{"formula": "C4H9N", "sg": "#14", "xc": "PET-OMat-S+D3(BJ) (machine-learned potential)", "volume [Å³ per atom]": 7.6, "observed": "volume = 8.05 Å³/atom (135 K, diffraction)"}
{"formula": "Ca3Cd2As4", "sg": "#12", "xc": "hybrid DFT (HSE06)", "volume [Å³ per atom]": 24.4}
{"formula": "Co2CuAl4", "sg": "#12", "xc": "DFT-PBEsol", "volume [Å³ per atom]": 13.4}
{"formula": "Sr2LuBiO6", "sg": "#12", "case": "-1.6% (010) biaxial strain", "xc": "DFT (r2SCAN)", "volume [Å³ per atom]": 14.4}
{"formula": "Ag2HgSnSTe3", "sg": "Cm", "case": "-1.6% biaxial strain in the (010) plane", "xc": "PET-OMat-S (machine-learned potential)", "volume [Å³ per atom]": 31.7}
{"formula": "Li4SnSiS6", "sg": "#1", "case": "+3% [100] uniaxial strain", "xc": "DFT (r2SCAN)", "volume [Å³ per atom]": 21.0}
{"formula": "Ru2Rh2Co", "sg": "R3m", "xc": "DFT-PBEsol", "volume [Å³ per atom]": 12.9}
{"formula": "Sr2AuGa", "sg": "#38", "xc": "MACE-MPA-0 (machine-learned potential)", "remark": "doubtful: it relaxed to a cell whose proportions differ from the given one's by over 8%", "volume [Å³ per atom]": 30.7}
{"formula": "MgPd2Zn", "sg": "#225", "xc": "DFT-PBEsol", "volume [Å³ per atom]": 14.4}
{"formula": "scheelite-type ScVO4", "sg": "I41/a", "case": "-2.4% uniaxial strain along [110]", "xc": "DFT (r2SCAN)", "volume [Å³ per atom]": 10.4, "observed": "unstrained ScVO4 (I41/amd): volume = 11.72 Å³/atom (diffraction)"}
{"formula": "IrCo3Al4", "sg": "#123", "xc": "PET-OMat-S (machine-learned potential)", "volume [Å³ per atom]": 12.2}
{"formula": "C18H16S2", "sg": "#14", "case": "P = 4.5 GPa", "xc": "r²SCAN+rVV10", "volume [Å³ per atom]": 8.1, "observed": "C18H16S2 (P21/c) at ambient pressure: volume = 10.58 Å³/atom (300 K, diffraction)"}
{"formula": "C10H14O4Pt", "sg": "#2", "case": "-1.6% (001) biaxial strain", "xc": "r²SCAN+rVV10", "volume [Å³ per atom]": 8.8, "observed": "unstrained C10H14O4Pt (P-1): volume = 9.54 Å³/atom (200 K, diffraction)"}
{"formula": "SnPt3Te8", "sg": "#12", "xc": "DFT-PBEsol", "volume [Å³ per atom]": 25.5}
{"formula": "C6H11AuCl2S3", "sg": "#19", "case": "+2% [001] uniaxial strain", "xc": "optB88-vdW", "volume [Å³ per atom]": 12.4, "observed": "unstrained C6H11AuCl2S3 (P212121): volume = 12.50 Å³/atom (173 K, diffraction)"}
{"formula": "wurtzite LiBr", "sg": "P63mc", "case": "at 3 GPa", "xc": "PET-OMat-S (machine-learned potential)", "volume [Å³ per atom]": 22.7, "observed": "LiBr (Fm-3m) at ambient pressure: volume = 20.81 Å³/atom (diffraction)"}
{"formula": "NbTiMoS6", "sg": "#156", "case": "+2% (0001) biaxial strain", "xc": "HSE06+D3(BJ)", "volume [Å³ per atom]": 18.0}
{"formula": "LaNi4Ag", "sg": "#216", "xc": "DFT (LDA)", "volume [Å³ per atom]": 13.9}
{"formula": "InAl4Sb4As", "sg": "I-4", "xc": "rSCAN", "volume [Å³ per atom]": 28.9}
{"formula": "Sn5Se3Te2", "sg": "#12", "case": "P = 1.5 GPa", "xc": "vdW-DF-C09", "volume [Å³ per atom]": 28.4}
{"formula": "dichromium nitride (Cr2N)", "sg": "#141", "xc": "PET-OMat-S (machine-learned potential)", "volume [Å³ per atom]": 9.7, "observed": "Cr2N (P-31m): volume = 9.97 Å³/atom (diffraction)"}
{"formula": "silane (SiH4)", "sg": "#217", "xc": "vdW-DF3-opt2", "volume [Å³ per atom]": 12.9}
{"formula": "Ta2CrRu", "sg": "P4/mmm", "xc": "vdW-DF", "volume [Å³ per atom]": 15.8}
{"formula": "MgBe2Zn2S5", "sg": "#160", "case": "20% unlike-species pairs, R3m ordering", "xc": "DFT-PBEsol", "volume [Å³ per atom]": 17.8}
{"formula": "B1 yttrium nitride", "case": "+1.6% (110) biaxial strain", "xc": "DFT-PBEsol", "volume [Å³ per atom]": 14.7, "observed": "unstrained YN (Fm-3m): volume = 14.65 Å³/atom (diffraction)"}
{"formula": "Hg2Al3", "sg": "#164", "xc": "rMS-RPBEl", "volume [Å³ per atom]": 21.0}
{"formula": "face-centered cubic molybdenum", "xc": "DFT-PBEsol", "volume [Å³ per atom]": 15.5, "observed": "Mo (Im-3m): volume = 15.57 Å³/atom (diffraction)"}
{"formula": "Ti2Pt6B", "sg": "#225", "xc": "TM", "volume [Å³ per atom]": 14.5}
{"formula": "LiLa2AgO2S2", "sg": "#115", "xc": "hybrid DFT (HSE06)", "volume [Å³ per atom]": 18.2}
{"formula": "CaAu4In2", "sg": "I4/mmm", "xc": "PET-MAD-S 1.6 (machine-learned potential)", "volume [Å³ per atom]": 20.8}
{"formula": "AlGaN2", "sg": "#11", "xc": "rev-vdW-DF2", "volume [Å³ per atom]": 14.3}
{"formula": "Ge9Sn", "sg": "#82", "case": "+0.8% (001) biaxial strain", "xc": "DFT (r2SCAN)", "volume [Å³ per atom]": 24.2}